DFT results

Ga2As2HBr (R3m) was studied in r²SCAN+rVV10, where its volume equals 22 A^3/atom.
Ba3Sn2O6 (R3c) was studied in DFT-HSE06, where its volume equals 18 A^3/atom.
Ba2PbTiO6 (Fm-3m) was studied in DFT-r2SCAN, where its volume equals 14 A^3/atom.
CaPb4Se5 (I4/mmm) was studied in r²SCAN+rVV10, where its volume equals 28 A^3/atom.
BiTaO4 (C2/c) was studied in DFT-HSE06, where its volume equals 14 A^3/atom. Experiment gives BiTaO4 (Pnna) a volume of 13.72 Å³/atom (diffraction).
NbWO4 (I41md) was studied in optB86b-vdW, where its volume equals 12 A^3/atom.
Sc2GaAl5 (I4/mmm) was studied in DFT-r2SCAN, where its volume equals 17 A^3/atom.
Within r²SCAN+U, Ti16O31 (Cm) is found to have a volume of 11 A^3/atom.
Within r²SCAN+rVV10, SrZr2N3 (P-3m1) is found to have a volume of 14 A^3/atom.
Within DFT-r2SCAN, Mg5PdSi (P4/mmm) is found to have a volume of 19 A^3/atom.
Y2BeSi3 (P6/mmm) was studied in DFT-r2SCAN, where its volume equals 18 A^3/atom.
Within DFT-r2SCAN, ZnMnS2 (P-4m2) is found to have a volume of 20 A^3/atom.
DyRhZn2 (Fm-3m) was studied in DFT-PBEsol, where its volume equals 16 A^3/atom.
Within DFT-r2SCAN, chalcopyrite CuBSe2 is found to have a volume of 17 A^3/atom.
ScSbS3 (Pnma) was studied in r²SCANh, where its volume equals 24 A^3/atom.
PbGeTe2 (R3m) was studied in DFT-r2SCAN, where its volume equals 31 A^3/atom.
Within r²SCAN+rVV10, chalcopyrite BeSiN2 is found to have a volume of 8 A^3/atom. When BeSiN2 (Pna21) is measured, the volume is 8.36 Å³/atom (diffraction).
Within DFT-r2SCAN, marcasite-type RuSb2 (Pnnm) is found to have a volume of 22 A^3/atom. Measurements on it find a volume of 21.05 Å³/atom (diffraction).
α-TbB3O6 was studied in DFT-r2SCAN, where its volume equals 10 A^3/atom. As measured, it has a volume of 9.72 Å³/atom (293 K, diffraction).
Within DFT-r2SCAN, Sc3CS2 (P-3m1) is found to have a volume of 16 A^3/atom.
rock-salt ZnO (Fm-3m) was studied in DFT-r2SCAN, where its volume equals 10 A^3/atom. As measured, ZnO (P63mc) has a volume of 11.90 Å³/atom (293 K, diffraction).
Li3LaSb2 (P-3m1) was studied in DFT-r2SCAN, where its volume equals 23 A^3/atom.
Within DFT-r2SCAN, In3Se4 (Fd-3m) is found to have a volume of 28 A^3/atom.
Within DFT-r2SCAN, WMoSi (P-62m) is found to have a volume of 15 A^3/atom.
Within DFT-r2SCAN, Rh3B2 (R-3c) is found to have a volume of 11 A^3/atom.
Within r²SCAN+rVV10, Li8Ag4BiSb3 (P-43m) is found to have a volume of 18 A^3/atom.
TmTa5B12 (Pmmm) was studied in DFT-r2SCAN, where its volume equals 9 A^3/atom.
Within DFT-r2SCAN, LiLa2O2(AsO4) (P-1) is found to have a volume of 14 A^3/atom.
Within DFT-r2SCAN, Ni3Zn (Pm-3m) is found to have a volume of 11 A^3/atom.
Within DFT-r2SCAN, sillimanite (Al2SiO5) (Pnma) is found to have a volume of 10 A^3/atom. Experiment gives Al2SiO5 (Pnma) a volume of 10.37 Å³/atom (diffraction).
Within DFT-r2SCAN, NaTaO2 (P-6m2) is found to have a volume of 11 A^3/atom.
Within DFT-PBEsol, La2YMg2 (I4/mmm) is found to have a volume of 29 A^3/atom.